DFT results

formula, symmetry, system, functional, remark, result, experimental value
Ba1 Ca1 Ge6 Ir2, Amm2, at p = 3 GPa, r2SCAN+SOC, -, electronic DOS in a window of about ±0.2 eV centered on the Fermi energy 0.355 states/eV per atom, -
B2 Cd2 Co3, Cmmm, -, PBEsol, -, B_0 159 GPa, -
Au1 F1 S1 Sr1, P4/nmm, -, PBEsol, -, electron effective mass 0.23 m_0, -
Bi1 Ir1 S1, Pca2₁, -, PET-OMAD-S (machine-learned potential), without LO-TO splitting, maximum zone-center phonon frequency (no LO-TO splitting) 345 1/cm, "Bi1 Ir1 S1 (P213): highest zone-centre phonon = 328.8 cm⁻¹ (single crystal, 295 K, Raman)"
Cd1 Cl6 Rb2 Sn1, R3̄, -, LDA, -, atomic volume 28.4 A^3/atom, -
Nb3Mo5, C2, -, r2SCAN, -, average of the 14 shortest interatomic distances from the Nb site 2.959 Å, -
As2 Pd2 Sr1, I4/mmm, -, OFR2, -, atomic volume 19.6 A^3/atom, -
As3 Ga3 In1 Sb1, Amm2, -, HSE06, -, E_f -0.37 eV atom⁻¹, -
Mn2 Sb2 Sr1, P3̄m1, "(0001) in-plane biaxial strain of +2%, no out-of-plane cell relaxation", r2SCAN, not the ground state; doubtful: it relaxed to a cell whose proportions differ from the given one's by over 8%, "electronic DOS in a window of about ±0.2 eV centered on the Fermi energy 0.175 states/eV per atom; spin polarization around the Fermi energy -58.69 %; largest on-site spin moment 4.618 Bohr magnetons; E(ε) − E(0) 7.737 meV per atom; average in-plane normal stress (+ tensile, − compressive) 2.025 GPa", -
Ag1 Al2 Cu1 O4, P6̄m2, -, r2SCAN, -, static dielectric constant 9.6, -
NaNbSe3, R-3, -, PBEsol, doubtful, direction-averaged optical dielectric constant 12.33; isotropically averaged refractive index n(λ → ∞) 3.511, -
In1 Pd1, Pm3̄m, under uniaxial strain of +1.5% in the [111] direction, WC, -, electronic DOS in a window of about ±0.2 eV centered on the Fermi energy 0.369 states/eV per atom; average band velocity magnitude at E_F 9.572 10⁵ m/s, -
cotunnite HfO₂, Pnma, under uniaxial strain of -1% in the [010] direction, GLLB-SC, -, theoretical lowest direct bandgap 5.852 eV, unstrained HfO2 (phase not stated): smallest direct gap = 5.9 eV
Mg2TiO4, P-3m1, +3% shear strain between [1-100] and [0001], r2SCAN, -, avg. NN distance r_NN 1.884 Å; distance from magnesium to the closest atom in its first coordination shell 1.986 Å; largest Mg–ligand distance in the first coordination shell 2.249 Å, -
Al3 As1 P1 Sb1, C222₁, -, PET-OMAD-S (machine-learned potential), -, E_f -0.35 eV atom⁻¹, -
Ir1 Mo3 Zr2, R3̄m, -, SevenNet-l3i5 (machine-learned potential), -, stiffness matrix element C44 44.52 GPa; ν_H 0.424; longitudinal wave velocity of the polycrystalline aggregate 5.143 km s⁻¹; transverse acoustic velocity v_T in polycrystalline form 1.870 km s⁻¹; Debye temperature Θ_D from the average sound velocity 241.2 K, -